Simulation summary

Crystal	Symmetry	System	Functional	Remark	Result	lab value
NaRbS2Zn	C2/c	-	AM05	-	calculated minimum vertical band gap 2.422 eV	-
Cl4OOsTl	C2/m	+2% biaxial strain in the (100) plane	r2SCAN+rVV10	-	a-axis length 11.69 Å; unit-cell parameter b 3.756 Å; lattice constant c 7.443 Å; mass density 5.968 g/cm³; ⟨d_NN⟩ 2.325 Å; minimum first-shell coordination distance d_min of Os 1.878 Å	-
In2SiS	R-3m	-	RPA@r2SCAN	-	formation enthalpy -0.08 eV atom⁻¹	-
Br2K	C2/m	-	DFT (LDA)	-	calculated E_gap 2.05 eV	-
Al2GaY	P4/mmm	-	MS-B86bl	-	density of electronic states g(E) within roughly 0.2 eV on either side of the Fermi level 0.397 states/eV per atom	-
Hf2ZrSeS5	Cm	-	hybrid DFT (HSE06)	doubtful: it includes the strain energy of another functional's geometry	excess enthalpy over a mechanical mixture of Cm Hf2ZrS6 and Cm Hf2ZrSe6 0.397 meV/atom	-
magnesium telluride	P3m1	-	TASK	-	calculated minimum vertical band gap 4.744 eV	MgTe (F-43m): band gap 3.6 eV
In2IrMg4Pt	P-6m2	-	SCAN+rVV10	-	formation enthalpy -0.58 eV atom⁻¹	-
AlIn2N4Sc	Cmmm	-	DFT (r2SCAN)	without LO-TO splitting	highest Γ-point phonon frequency 668 cm^-1	-
CoGeV	P6_3/mmc	-2.4% biaxial strain in the (0001) plane	PET-OMAD-S (machine-learned potential)	-	lowest ω_opt(Γ) (< 0 if imaginary) 66.76 cm^-1	-
half-Heusler PtSnZr	-	-1.5% uniaxial strain along [001]	PET-OMAD-S (machine-learned potential)	-	average volume per atom 21.1 A^3/atom	-
Ag2Cl6InNa	R3	-4.5% biaxial strain in the (0001) plane, other dimensions held	hybrid DFT (HSE06)	-	calculated minimum vertical band gap 3.468 eV	-